{"compound": "titania (TiO2)", "space_group": "No. 62", "method": "PBE+U", "average volume per atom [Å3/atom]": 17.8, "expt.": "TiO2 (P42/mnm): volume = 10.41 Å³/atom (diffraction)"}
{"compound": "Ba2SrCdGe4Si", "space_group": "No. 8", "method": "PET-MAD-S 1.6 (machine-learned potential)", "average volume per atom [Å3/atom]": 26.6}
{"compound": "SiGe5C6", "space_group": "No. 157", "method": "PBEsol", "average volume per atom [Å3/atom]": 12.0}
{"compound": "NiPd", "space_group": "No. 166", "method": "LDA", "average volume per atom [Å3/atom]": 12.4}
{"compound": "bismuthyl iodide (BiOI)", "space_group": "No. 62", "method": "PBEsol", "average volume per atom [Å3/atom]": 24.9, "expt.": "BiOI (P4/nmm): volume = 24.16 Å³/atom (diffraction)"}
{"compound": "K2S", "space_group": "Fm-3m", "method": "CHGNet 0.3.0 (machine-learned potential)", "average volume per atom [Å3/atom]": 34.7, "expt.": "volume = 33.65 Å³/atom (diffraction)"}
{"compound": "AuInTe2", "space_group": "R3m", "method": "PET-OMat-S (machine-learned potential)", "average volume per atom [Å3/atom]": 34.9}
{"compound": "Hg4Zn2SeS2Te3", "space_group": "No. 6", "method": "PBEsol", "average volume per atom [Å3/atom]": 28.1}
{"compound": "CoIr3", "space_group": "No. 221", "method": "r²SCAN", "average volume per atom [Å3/atom]": 13.4}
{"compound": "AuCo3Sn4", "space_group": "No. 10", "method": "PBE", "average volume per atom [Å3/atom]": 19.0}
{"compound": "PtAu", "space_group": "No. 123", "method": "PW91", "average volume per atom [Å3/atom]": 16.9}
{"compound": "HgTiN2", "space_group": "No. 156", "method": "PBE", "average volume per atom [Å3/atom]": 14.7}
{"compound": "PtSSe", "space_group": "C2/m", "method": "rev-vdW-DF2", "average volume per atom [Å3/atom]": 19.4}
{"compound": "TiTaO4", "space_group": "No. 51", "method": "PET-OMat-S (machine-learned potential)", "remark": "doubtful: it relaxed to a cell whose proportions differ from the given one's by over 8%", "average volume per atom [Å3/atom]": 18.5}
{"compound": "Ga2AlInAs2BiSb", "space_group": "No. 6", "method": "PET-MAD-S 1.6 (machine-learned potential)", "average volume per atom [Å3/atom]": 27.9}
{"compound": "Zr2Co2PSb", "space_group": "R3m", "method": "SevenNet-l3i5 (machine-learned potential)", "average volume per atom [Å3/atom]": 17.7}